Computed values

crystal; symmetry; case; theory; remark; result; experiment
Li2ZnTi3O8; P213; +1.6% biaxial strain in the (001) plane, other dimensions held; PET-MAD-S 1.6 (machine-learned potential); -; "energy relative to the unstrained cell 4.426 meV/atom; mean in-plane stress, positive in tension 4.128 GPa"; -
AlGa5N5As; P3m1; at 3 GPa; r2SCAN+rVV10; doubtful: the k-mesh, or the interpolation on it, may be too coarse; density of states within about 0.4 eV of the Fermi level 0.084 states/eV per atom; -
titanium tantalum aluminum nitride (Ti3TaAl2N2); P3m1; -; optB88-vdW; -; computed band gap 0.0 eV; -
Ga7NAs6; R3m; on the lattice of In7NAs6; DFT-r2SCAN; -; "mean distance to the nearest neighbour 2.507 Å; mean distance from the Ga site to its first shell of neighbours 2.581 Å"; -
VMnFeGa intermetallic; F-43m; +1.2% [111] uniaxial strain; rVV10; -; "density of states within about 0.2 eV of the Fermi level 0.706 states/eV per atom; mean Fermi velocity 1.853 10⁵ m/s; spin polarisation near the Fermi level -84.62 %; largest spin moment on one atom 0.865 μB; magnetocrystalline anisotropy (positive for an easy axis) 0.002 meV/atom; magnetocrystalline anisotropy per volume (positive for an easy axis) 0.031 MJ/m³"; -
B8 MgTe; -; -0.5% [1-100] uniaxial strain; GLLB-SC; -; hole mass (harmonic mean over directions) 0.369 m_e; -
zirconium sulfide (ZrS); P4/nmm; -3% (110) biaxial strain; vdW-DF3-opt2; -; volume 17 Å³/atom; unstrained ZrS (P4/nmm): volume = 19.88 Å³/atom (diffraction)
gold tin bismuth antimonide (Au4Sn2BiSb); I-4m2; -; AM05; -; density of states within about 0.2 eV of the Fermi level 0.409 states/eV per atom; -
calcium nickel fluoride (CaNiF6); R-3; +3.6% (11-20) biaxial strain; PBEsol+U; -; computed smallest direct gap 2.002 eV; -
calcium cadmium telluride (Ca2CdTe3); Immm; -; WC; -; volume 30 Å³/atom; -
Ti2Nb4Mo8AlAg; C2/m; -1.6% [100] uniaxial strain; DFT-HSE06; -; volume 16 Å³/atom; -
PtCu5Al intermetallic; R3m; -; DFT-PBEsol; -; formation energy -0.1 eV/atom; -
Li2SrGeSe4; I-42m; at 0.5 GPa; DFT-HSE06; -; "computed smallest direct gap 2.257 eV; median energy of the optical transitions 6.640 eV"; -
Bi2InS4I; C2/m; -1.5% (001) biaxial strain; DFT-r2SCAN; -; volume 27 Å³/atom; -
Rb2CaSe2O8; R-3m; -; DFT-PBEsol; -; volume 16 Å³/atom; -
In4GaN5; I-4; -1.2% biaxial strain in the (001) plane; DFT-r2SCAN; -; strain normal to the (001) plane 1.508 %; -
C7H3F2N; P21/m; at 6 gigapascals; HSE06+D3; -; "lattice constant a 3.400 Å; lattice constant b 7.245 Å; lattice constant c 9.605 Å; density 1.953 g/cm³; mean distance to the nearest neighbour 1.192 Å; shortest distance from H to its first shell of neighbours 1.074 Å"; -
SnPtSSe3; P3m1; under +2.25% shear between [0001] and [11-20]; r2SCAN+D3(BJ); -; "energy relative to the unstrained cell 0.441 meV/atom; shear stress 0.274 GPa"; -
LaNiO3; Imma; -; DFT (LDA); doubtful: it includes the strain energy of another functional's geometry; formation energy -2.5 eV/atom; -
Hf2ZrSiO8; P-42m; -; DFT (LDA); -; computed band gap 3.8 eV; -
barium copper titanium sulfide (BaCu2TiS4); I222; at 3 gigapascals; GW (G0W0@HSE06); -; computed smallest direct gap 1.634 eV; -
scandium silver oxide (ScAgO2); P63/mmc; cell parameters taken from LuAgO2; mBJ; -; electron effective mass 0.67 m_e; -
TaCrSi3C5; P3m1; -; PET-OMat-S (machine-learned potential); -; volume 11 Å³/atom; -
GeSi4C5; Cm; -; DFT-PBEsol; -; computed smallest direct gap 1.914 eV; -